DFT results

[HSE06@PBE] ordered Ge₀.₅Si₀.₅O₂ (001) in No. 4, thickness t = 14.1 Å: theoretical Eg = 4.58 eV
[LDA] beta-tin-type indium antimonide (100) in No. 119, thickness t = 14.5 Å: theoretical Eg = 0.00 eV; vs lab value: bulk InSb (sphalerite, F-43m): band gap 0.17 eV (300 K, direct)
[LDA] BaAu₂O₄ in No. 88: a = 6.355 angstrom, unit cell dimension c = 10.20 angstrom; vs lab value: a = 6.43, c = 10.251 Å (diffraction)
[PBEsol+D3(BJ)] In2AlPAs2 in Cm, (010) surface, 6.3 Å film: IP = 5.17 eV
[WC] Si4Ge3Sn in P3m1, Pb substituting for Sn, 1 in 4: electronic DOS in a window of about ±0.4 eV centered on the Fermi energy = 0.094 states/eV per atom
[PBE] AgSe (110) in No. 216, thickness t = 19.0 Å: electronic DOS in a window of about ±0.2 eV centered on the Fermi energy = 0.929 states/eV per atom
[revPBE+D3(BJ)] PbSn₃O₈ (010) in No. 65, thickness t = 10.4 Å: electron affinity χ = 7.04 eV
[PET-MAD-S 1.6+D3(BJ) (machine-learned potential)] ordered Cs₀.₈₇₅K₀.₁₂₅F in No. 225: arithmetic mean of the Voigt and Reuss shear moduli = 12.22 GPa, E_VRH = 31.70 GPa, elastic stiffness constant C11 = 54.88 GPa, elastic stiffness constant C12 = 11.61 GPa, elastic stiffness constant C44 = 8.18 GPa, highest phonon frequency at q = 0 for the cell used in the calculation = 238.1 cm⁻¹